Simulation summary

lead metaniobate (C2/m, no. 12), +3% biaxial strain in the (001) plane / HSE06 / mean atomic volume 15 Å3/atom; vs experimental value: unstrained PbNb2O6 (R3m): volume = 13.62 Å³/atom (diffraction)
Ba2HFCl2 (P-4m2, no. 115) / r2SCAN / mean atomic volume 23 Å3/atom
Mg2C3 (Pnnm) / PBEsol+D3(BJ) / mean atomic volume 12 Å3/atom
gallium niobate (C2/m, no. 12) / PBEsol / mean atomic volume 12 Å3/atom; vs experimental value: GaNbO4 (C2): volume = 12.59 Å³/atom (diffraction)
ordered GaTe0.5S0.5 (C2/m, no. 12) / HSE06+D3 / mean atomic volume 27 Å3/atom
zinc sulphide (R3m, no. 160), +3% biaxial strain in the (0001) plane / LDA / mean atomic volume 19 Å3/atom; vs experimental value: unstrained ZnS (P63mc): volume = 19.81 Å³/atom (diffraction)
WGe (P213) / SevenNet-l3i5 (machine-learned potential) / mean atomic volume 16 Å3/atom
Hf3Ge3N8 (R-3m, no. 166) / SevenNet-l3i5 (machine-learned potential) / mean atomic volume 12 Å3/atom
HfTi2C2N (P3m1, no. 156) / MACE-MPA-0 (machine-learned potential) / mean atomic volume 11 Å3/atom
MgTa2O6 (P42/mnm), -0.8% uniaxial strain along [110] / MACE-MPA-0+D3(BJ) (machine-learned potential) / mean atomic volume 12 Å3/atom; vs experimental value: unstrained MgTa2O6 (P42/mnm): volume = 11.38 Å³/atom (diffraction)
LaSrMg4 (F-43m, no. 216) / LDA / mean atomic volume 28 Å3/atom
BaMgAu2V2O8 (P-3, no. 147) / B1WC / mean atomic volume 13 Å3/atom
Y2Sc2AlN5 (Immm, no. 71) / HSE06 / mean atomic volume 12 Å3/atom
ordered TiPtNiIn0.5Al0.5 (P-4m2, no. 115), at 6 GPa / r2SCAN / mean atomic volume 14 Å3/atom
CoNi2CuAl4 (Pmmm, no. 47) / r2SCAN / mean atomic volume 12 Å3/atom
Hf2CN4 (P-3m1, no. 164) / HSE06 / mean atomic volume 12 Å3/atom
tetragonal silicon disulfide (I-42d, no. 122) / PET-OMAD-S (machine-learned potential) / mean atomic volume 22 Å3/atom; vs experimental value: volume = 21.34 Å³/atom (diffraction)
IrPtSn4 (P4/mmm, no. 123), +1.6% biaxial strain in the (001) plane / r2SCAN / mean atomic volume 22 Å3/atom
ordered Mg0.5Cd0.5Cu2O3 (Pmm2, no. 25) / r2SCAN / mean atomic volume 11 Å3/atom
Co2In3 (P-3m1, no. 164) / r2SCAN / mean atomic volume 18 Å3/atom
La2ScSi2 (Immm) / HSE06 / mean atomic volume 26 Å3/atom
lithium aluminum oxide (I-42d, no. 122) / HSE06 / mean atomic volume 10 Å3/atom; vs experimental value: LiAlO2 (P41212): volume = 10.52 Å³/atom (diffraction)
In4Al3P4Bi3 (R3m) / r2SCAN / mean atomic volume 28 Å3/atom
Ta6Cr2MoCo3 (Immm) / HSE06 / mean atomic volume 15 Å3/atom
Sn5PbAs6 (Cm, no. 8) / rVV10 / mean atomic volume 30 Å3/atom
GaPOSe3 (P1, no. 1) / r2SCAN / mean atomic volume 24 Å3/atom
NaAlO2 (I-42d) / HISS / mean atomic volume 12 Å3/atom
Ti6O (P-31m), +3.6% uniaxial strain along [0001] / LDA / mean atomic volume 15 Å3/atom; vs experimental value: unstrained Ti6O (P-31m): volume = 15.43 Å³/atom (diffraction)
calcium magnesium oxide (Pmmn, no. 59) / MS-PBEl / mean atomic volume 12 Å3/atom
yttrium nickelate (R-3c, no. 167) / r2SCAN / mean atomic volume 10 Å3/atom
MgNaAgSnS4 (I-4, no. 82), +2.4% uniaxial strain along [001] / r2SCAN / mean atomic volume 25 Å3/atom
scandium niobate (Cmc2_1, no. 36) / r2SCAN / mean atomic volume 13 Å3/atom